DFT results

- MoSiC₂ in P3m1, #156, -0.75% biaxial strain in the (0001) plane: r²SCAN εzz (z normal to the (0001) plane) 0.469 %
- rock-salt GeSe in Fm3̄m, #225: WC incompressibility 68 GPa [experimental value: GeSe (Pnma): bulk modulus 37.9 GPa]
- GaS, two-dimensional (2D) nanosheet, +0.75% uniaxial strain in its plane, at right angles to a shortest lattice vector: PBE+SOC EA 3.74 eV
- RuNi3Si4 in Pm, +1% biaxial strain in the (001) plane: CHGNet 0.3.0 (machine-learned potential) energy relative to the unstrained structure 0.782 meV/atom, average in-plane normal stress (+ tensile, − compressive) 1.048 GPa
- Na₂LiS₃ in Amm2, #38, -2% biaxial strain in the (001) plane: SevenNet-l3i5 (machine-learned potential) energy relative to the unstrained structure 2.709 meV/atom, average in-plane normal stress (+ tensile, − compressive) -1.059 GPa
- SnP₃ in R3̄m, #166, +3% uniaxial strain along [0001]: PET-OMat-S (machine-learned potential) lowest zone-center optical phonon frequency (negative if imaginary) 72.84 cm-1
- MgZnO₂ in R3̄m, #166, +2.4% uniaxial strain along [0001], other dimensions held: GGA-PBE (remark: without LO-TO splitting) top zone-centre optical mode 505 cm-1
- Pb₂HfZrO₆ in P4/mmm, #123: r²SCAN (remark: doubtful) direction-averaged hole mass mh (harmonic mean) 0.757 m₀